Computed values

| crystal | symmetry | system | functional | remark | result | measured |
|---|---|---|---|---|---|---|
| SrCaF4 | P4/mmm | -3% biaxial strain parallel to (001), zero out-of-plane strain | PBEsol | - | computed band gap 7.16 eV | - |
| Cs2InI5 | P4/mmm | - | PET-OMat-S (machine-learned potential) | - | incompressibility 7 GPa | - |
| CsPH | C2/m | lattice fixed to that of CsAsH | PBEsol | - | elastic-constant Debye temperature TD 127.0 K | - |
| Ta2MoOs | Fm-3m | (111)-plane biaxial strain: +3% | PET-OMat-S (machine-learned potential) | - | average volume per atom 17.0 Å3/atom | - |
| NbTi4Mo5 | P4/mmm | - | PET-OMat-S (machine-learned potential) | - | lowest zone-center optical phonon frequency (negative if imaginary) 15.76 cm-1 | - |
| InGa6P4Sb3 | Cm | - | SevenNet-l3i5 (machine-learned potential) | - | average volume per atom 25.0 Å3/atom | - |
| LuNbN2 | P63/mmc | - | MS2 | - | average volume per atom 11.6 Å3/atom | - |
| ZnSiBiSb | I212121 | - | vdW-DF3-opt2 | - | heat of formation 0.15 eV/atom | - |
| C16H11BrO | P1 | - | r²SCAN+D3(BJ) | - | heat of formation -0.10 eV/atom | - |
| Sc2Hg3Sb4 | P-43m | +1.2% uniaxial strain parallel to [110] | vdW-DF2 | - | directional harmonic mean hole mass ⟨1/mh*⟩⁻¹ 0.138 mₑ | - |
| Cu2HgZrS2Te2 | C2 | - | PET-OMat-S (machine-learned potential) | - | average volume per atom 25.9 Å3/atom | - |
| MnF3 | Pm-3m | - | MACE-MPA-0 (machine-learned potential) | - | average volume per atom 15.2 Å3/atom | MnF3 (C2/c): volume = 12.55 Å³/atom (diffraction) |
| WInOBr4 | C2/m | - | r²SCAN+rVV10 | doubtful: the average over energy may be far from the value at the Fermi level itself, and can even change the other way | near-Fermi-level density of states (DOS, window half-width ≈ 0.2 eV) 0.792 states/eV per atom | - |
| C28H12F4N4O2S2 | P-1 | P = 4 GPa | GW (G0W0@r²SCAN) | - | computed band gap 1.18 eV | - |
| Mg4TiSnO8 | P-1 | -1.5% biaxial strain parallel to (001), zero out-of-plane strain | PET-OMat-S (machine-learned potential) | - | strain energy per atom 5.508 meV/atom; mean in-plane normal stress in the tension-positive convention -4.870 GPa | - |
| LaGeNbO6 | P-31c | - | TM | doubtful | directional harmonic mean hole mass ⟨1/mh*⟩⁻¹ 3.361 mₑ | - |